intermetallic TiW2 (space group Cmmm) (+1.5% (001) biaxial strain, out-of-plane dimension fixed) was studied in MACE-MPA-0 (machine-learned potential), where its energy relative to the unstrained structure equals 11.77 meV per atom and its average in-plane stress (σxx + σyy)/2 (tensile > 0) equals 7.485 GPa.

NbV4C3 (space group P63/mmc) (at 5 GPa) was studied in GGA-PBEsol, where its V/N equals 10 A^3/atom.

Within GGA-PBEsol, WSi2O6 (space group C222) is found to have an isotropic shear modulus μ (Hill approximation) of 17.88 GPa, a polycrystalline Young's modulus (Hill) of 49.82 GPa, a VRH Poisson's ratio of 0.393, an isotropic aggregate VP of 4.995 km/s and a polycrystalline shear wave velocity of 2.098 km/s.

intermetallic Fe3Pt4Ni5 (space group Pmmm) (under uniaxial strain of +2.4% in the [001] direction) was studied in GGA-PBEsol, where its density of electronic states g(E) within roughly 0.4 eV on either side of the Fermi level equals 0.963 states/eV per atom, its spin polarization near the Fermi level equals -48.46 %, its maximum atom-resolved spin moment equals 3.006 μB, its energy relative to the unstrained structure equals 4.305 meV per atom and its uniaxial tensile stress (negative in compression) equals 4.786 GPa.

Within r²SCAN, In2GaAlAs4 (space group Cm) (on the lattice of In2GaAlP4) is found to have a static dielectric constant ε0 of 12.

Within HSE06@PBE, TaSbO5 (space group Pm) ((100) in-plane biaxial strain of -0.8%) is found to have a theoretical band gap Eg of 3.4 eV.

thulium nickel boride (Tm3Ni7B2) (space group P63/mmc) was studied in GGA-PBE, where its enthalpy of formation equals -0.5 eV per atom.

O3-NaCoO2 (space group R-3m) was studied in GGA-PBEsol, where its enthalpy of formation equals -1.4 eV per atom.

CoNiAsI (space group P3m1) (lattice parameters set to CoNiPI values) was studied in rev-vdW-DF2, where its density of electronic states g(E) within roughly 0.2 eV on either side of the Fermi level equals 0.932 states/eV per atom and its mean Fermi velocity ⟨vF⟩ equals 2.970 10⁵ m/s.

Within GGA-PBE, hafnium zirconium selenide (Hf2Zr3Se10) (space group C2/m) is found to have a V/N of 22 A^3/atom.

Within GGA-PBE, chalcopyrite AgAlSe2 (+3% (110) biaxial strain, out-of-plane dimension fixed) is found to have a theoretical band gap Eg of 1.0 eV. In the lab, unstrained AgAlSe2 (I-42d) shows a band gap of 2.5 eV.

Within GGA-PBE, lead germanide (Pb3Ge13) (space group P3m1) (applied [1-100]–[0001] shear of +0.75%) is found to have a mean nearest-neighbour (NN) spacing of 2.551 Å, a min. Ge–1NN distance of 2.475 Å and a distance from Ge to its farthest first-shell neighbor of 2.807 Å.

Within GGA-PBEsol, bismuth chromium oxide (BiCrO3) (space group P4mm) (remark: not the ground state) is found to have a maximum atom-resolved spin moment of 2.711 μB. As measured, BiCrO3 (monoclinic distorted perovskite, C2/c) has an ordered moment of 2.55 μB (powder, for Cr, neutron diffraction).

Within PET-OMat-S+D3(BJ) (machine-learned potential), gallium aluminum arsenide (GaAl6As7) (space group I-4m2) is found to have a bulk modulus of 72 GPa.

CaCdZn (space group Ima2) (-3% biaxial strain in the (001) plane) was studied in PET-OMAD-S (machine-learned potential), where its V/N equals 22 A^3/atom.

Within GGA-PBE, MnBr2 (space group C2/m) (+4.5% shear strain between [010] and [001]) (remark: doubtful: it includes the strain energy of another functional's geometry) is found to have an energy relative to the unstrained structure of 1.108 meV per atom.

Within GGA-PBEsol, TiTaNb2Co8 (space group R3m) (+1.5% biaxial strain in the (0001) plane) is found to have a V/N of 12 A^3/atom.

Within GGA-PBEsol, a sheet of CuO (on the lattice of SnO) is found to have a WF of 5.0 eV.

Within PBE+D3, intermetallic Ag2CuSn (space group Pmn21) is found to have a V/N of 18 A^3/atom.

Within GGA-PBEsol, Li4Rh2HgPb (space group R3m) (on the lattice of Li4Rh2ZnPb) is found to have a mean nearest-neighbour (NN) spacing of 2.602 Å and an average distance from the Hg site to its 8 nearest neighbors of 2.642 Å.

Within vdW-DF-C09, TaNbSb2O10 (space group Pm) ((001) in-plane biaxial strain of +2.4%) is found to have a theoretical lowest direct band-gap energy E_dir of 0.726 eV.

Within SCAN, Pt4S3Se5 (space group P3m1) (P3m1 ordering, 38% unlike pairs) (remark: doubtful: it includes the strain energy of another functional's geometry) is found to have a configurational energy relative to the ordered P3m1 structure containing 25% unlike pairs of 2.106 meV per atom.

Within PET-OMAD-S (machine-learned potential), platinum hydride (PtH4) (space group I41md) ((001) in-plane biaxial strain of -1%) (remark: without LO-TO splitting) is found to have a highest optical phonon frequency at Γ of 2256 cm^-1.

Within GGA-PBE, MgCd4ZnTe6 (space group Cm) (-0.5% biaxial strain in the (001) plane) is found to have a V/N of 35 A^3/atom.